Calculated properties

- trigonal PtS2 (platinum disulfide) (space group P-3m1), (0001) plane strained biaxially by +1.6%: PET-MAD-S 1.6+D3(BJ) (machine-learned potential) (remark: doubtful: it relaxed to a cell whose proportions differ from the given one's by over 8%) volume 18.6 Å³ per atom [observed: unstrained PtS2 (P-3m1): volume 18.26 Å³/atom (diffraction)]
- hexagonal-diamond Ge (space group P63/mmc), +1% uniaxial strain along [11-20]: PBE lattice constant a 4.061 Å, lattice constant c 6.679 Å, density 5.029 g/cm³, mean distance to the nearest neighbour 2.491 Å, shortest distance from Ge to its first shell of neighbours 2.491 Å, longest distance from Ge to its first shell of neighbours 2.506 Å [observed: Ge (P63/mmc): a = 3.986, c = 6.577 Å (nanostructure, synchrotron X-ray diffraction); unstrained Ge (diamond cubic, Fd-3m): density 5.36 g/cm³]
- Cd4Hg2SSe5 (space group P3m1): PBE+D3 lowest optical phonon at the zone centre (negative if imaginary) 12.63 cm⁻¹
- Pt3S2Se4 (space group C2/m), C2/m order with 44% unlike pairs: PBE+D3(BJ) energy relative to the C2/m order with 50% unlike pairs 1.703 meV/atom
- rock-salt silver(I) fluoride: PBEsol+D3(BJ) calculated band gap 0.00 eV [observed: band gap 2.8 eV (4.8 K)]
- cubic zinc telluride, +1% biaxial (001) strain at constant perpendicular cell length: PBEsol calculated smallest direct gap 1.159 eV [observed: unstrained ZnTe (F-43m): band gap 2.26 eV]
- β-Ga2O3 (space group C2/m), +2.4% biaxial strain in the (001) plane: MACE-MPA-0+D3(BJ) (machine-learned potential) volume 11.1 Å³ per atom [observed: unstrained Ga2O3 (C2/m): volume 10.44 Å³/atom (273 K, diffraction)]
- InCuSnBi (space group P3m1): PET-OMat-S (machine-learned potential) (remark: without LO-TO splitting) top optical phonon 134 cm⁻¹
- TiTaCSi (space group R3m): r2SCAN energy of formation -0.61 eV per atom
- LiMn2O3 (space group C2/c): PBEsol (remark: not the ground state) volume 9.3 Å³ per atom
- rock-salt CaSe (space group Fm-3m), +3.38% shear strain between [001] and [110]: GW (G0W0@PBE) calculated band gap 3.49 eV [observed: unstrained CaSe (Fm-3m): band gap 3.85 eV]
- ZnIn2S4 (ZIS), atomically thin sheet, uniaxial Δa/a_0 = -1.5%, with a the shortest lattice vector: TPSS calculated band gap 0.00 eV
- monoclinic zirconium tungsten titanium silicide (ZrW4Ti3Si8) (space group Pm), -0.75% uniaxial strain parallel to [100]: PBE volume 14.9 Å³ per atom
- white tin (tin): PBEsol+SOC density of states within about 0.2 eV of the Fermi level 0.498 states/eV per atom, mean Fermi velocity 12.07 10⁵ m/s
- VWO4 (space group Pmn21): PBE density of states within about 0.4 eV of the Fermi level 0.444 states/eV per atom, spin polarisation near the Fermi level 36.65 %
- BaSrZr2O6 (space group Amm2): MS2 (remark: doubtful: the cells may differ in a second way, such as a distortion that only some of them made, so their differences needn't come from the stated change) calculated band gap 3.57 eV